Q: What does PBE+D3(BJ) give for Al₂CdSiO₆ (space group P3̄m1)?
A: The density is 4.431 g/cm^3, the mean nearest-neighbour distance is 1.836 angstrom, the a-axis length is 2.955 angstrom, the lattice parameter c is 14.39 angstrom and the ⟨d_NN⟩ (Cd site, 6-fold coordination) is 2.255 angstrom.

Task: estimate the r2SCAN result for Bi₃N₅ (space group Imm2).
Answer: density 9.618 g/cm^3, mean nearest-neighbour distance 2.193 angstrom, a-axis length 3.452 angstrom, lattice constant b 13.14 angstrom, lattice parameter c 5.306 angstrom and mean radius of the first coordination shell around the bismuth site 2.212 angstrom

Q: What does PBE give for YZn5 (space group P6/mmm)?
A: The density is 6.692 g/cm^3, the mean nearest-neighbour distance is 2.682 angstrom, the a-axis length is 5.322 angstrom, the lattice parameter c is 4.205 angstrom and the ⟨d_NN⟩ (Y site, 18-fold coordination) is 3.285 angstrom.
As measured, it has a = 5.185, c = 4.382 Å (diffraction).

Task: estimate the PBEsol result for Sc3AlN4 (space group Pmmm).
Answer: density 4.286 g/cm^3 and mean nearest-neighbour distance 2.157 angstrom

Q: What does r2SCAN give for SbGa4As5 (space group I-4)?
A: The density is 5.172 g/cm^3, the mean nearest-neighbour distance is 2.500 angstrom, the a-axis length is 9.193 angstrom, the lattice parameter c is 5.891 angstrom and the ⟨d_NN⟩ (Sb site, 4-fold coordination) is 2.805 angstrom.

Q: What does PBE+D3(BJ) give for ordered WS₁.₅Se₀.₅ (space group P3m1)?
A: The density is 8.353 g/cm^3, the mean nearest-neighbour distance is 2.430 angstrom, the a-axis length is 3.184 angstrom, the lattice parameter c is 12.29 angstrom and the ⟨d_NN⟩ (W site, 6-fold coordination) is 2.440 angstrom.

Q: What does LDA give for MoRu2Al (space group Fm-3m)?
A: The density is 9.917 g/cm^3, the mean nearest-neighbour distance is 2.605 angstrom, the a-axis length is 6.016 angstrom and the ⟨d_NN⟩ (Ru site, 8-fold coordination) is 2.605 angstrom.

Task: estimate the PBE result for NiFeCr₆ (space group Pm3̄).
Answer: density 7.776 g/cm^3, mean nearest-neighbour distance 2.299 angstrom, a-axis length 4.499 angstrom and ⟨d_NN⟩ (Cr site, 14-fold coordination) 2.614 angstrom

Q: What does PBE give for TaAs (space group P6₃mc)?
A: The density is 10.38 g/cm^3, the mean nearest-neighbour distance is 2.543 angstrom, the a-axis length is 3.332 angstrom, the lattice parameter c is 8.513 angstrom and the shortest interatomic distance involving Ta is 2.543 angstrom.

Task: estimate the r2SCAN result for Mg₄CdS₃Se₂ (space group R3m).
Answer: density 3.129 g/cm^3, mean nearest-neighbour distance 2.481 angstrom, a-axis length 4.122 angstrom, lattice parameter c 50.16 angstrom and ⟨d_NN⟩ (Mg site, 4-fold coordination) 2.508 angstrom

Q: What does PBEsol give for alpha-GaLiO₂?
A: The density is 5.093 g/cm^3, the mean nearest-neighbour distance is 2.038 angstrom, the a-axis length is 2.916 angstrom, the lattice parameter c is 14.43 angstrom and the ⟨d_NN⟩ (Ga site, 4-fold coordination) is 2.004 angstrom.
Experiment gives it a = 2.911, c = 14.466 Å (powder). Experiment gives GaLiO2 (orthorhombic, point group mm2, Pna21) a density of 4.187 g/cm³ (single crystal).

Task: estimate the r2SCAN result for HgPbS₂ (space group P3m1).
Answer: density 6.413 g/cm^3, mean nearest-neighbour distance 2.636 angstrom, a-axis length 4.213 angstrom, lattice parameter c 7.950 angstrom and ⟨d_NN⟩ (Hg site, 4-fold coordination) 2.578 angstrom